We ran DFT (r2SCAN) on ZrTaCo (#69) and found that its volume is 16.5 Å^3/atom.
When TlInSn2Bi2 (#6) (2 + 2 superlattice) is calculated with DFT-PBEsol, the volume is 28.3 Å^3/atom.
When LaIrAs (#109) is calculated with DFT-PBEsol, the volume is 21.6 Å^3/atom.
When InSn (#164) (4 + 4 superlattice) is calculated with DFT (r2SCAN), the volume is 26.7 Å^3/atom.
When Cr6CuPt (Pm-3) (1 + 1 superlattice) is calculated with DFT-PBEsol, the volume is 11.8 Å^3/atom.
We ran hybrid DFT (HSE06) on K2TaNbO6 (R3m) (2 + 2 superlattice) and found that its volume is 12.8 Å^3/atom.
When BiInAsP (#156) (3 + 3 superlattice) is calculated with PET-OMAD-S (machine-learned potential), the volume is 23.4 Å^3/atom.
When Ga2BiSb (#115) (1 + 1 superlattice) is calculated with DFT-PBEsol, the volume is 30.1 Å^3/atom.
We ran DFT (r2SCAN) on PtAu3 (#166) and found that its volume is 16.9 Å^3/atom.
When LaCePt8 (#123) (1 + 1 superlattice) is calculated with DFT (r2SCAN), the volume is 18.8 Å^3/atom.
When NbMoB4 (#191) (1 + 1 superlattice) is calculated with DFT (r2SCAN), the volume is 9.0 Å^3/atom.
We ran PBEsol0 on antiperovskite Sr3SnO (Pm-3m) and found that its volume is 26.4 Å^3/atom.
When Cu5Al (#189) is calculated with MACE-MPA-0 (machine-learned potential), the volume is 12.3 Å^3/atom.
We ran hybrid DFT (HSE06) on InBiSe2 (R-3m) and found that its volume is 28.8 Å^3/atom.
We ran DFT-PBEsol on ordered Ta0.5Nb0.5CrC (#156) and found that its volume is 11.6 Å^3/atom.
When YLu (#187) (1 + 1 superlattice) is calculated with r2SCAN+SOC, the volume is 31.2 Å^3/atom.
We ran DFT-PBEsol on Y3ZrIr4 (#123) and found that its volume is 18.9 Å^3/atom.
When Zr2WAu (#123) is calculated with SevenNet-l3i5 (machine-learned potential), the volume is 19.9 Å^3/atom.
When AgIn2 (P63/mmc) is calculated with DFT-PBEsol, the volume is 21.8 Å^3/atom. Measurements on AgIn2 (I4/mcm) find a volume of 22.17 Å³/atom (diffraction).
When ordered Cd0.75Mg0.25S (#160) is calculated with DFT (r2SCAN), the volume is 24.7 Å^3/atom.
We ran MACE-MPA-0 (machine-learned potential) on ordered Sn0.5Ge0.5O2 (#65) and found that its volume is 11.1 Å^3/atom.
When ZrHfCrSe (Pmma) (2 + 2 superlattice) is calculated with MACE-MPA-0 (machine-learned potential), the volume is 18.3 Å^3/atom.
We ran DFT-PBEsol on VCoSiGe (#11) (2 + 2 superlattice) and found that its volume is 12.6 Å^3/atom.
When ordered SrAl0.5In0.5Bi2 (#123) (1 + 1 superlattice) is calculated with DFT (r2SCAN), the volume is 30.6 Å^3/atom.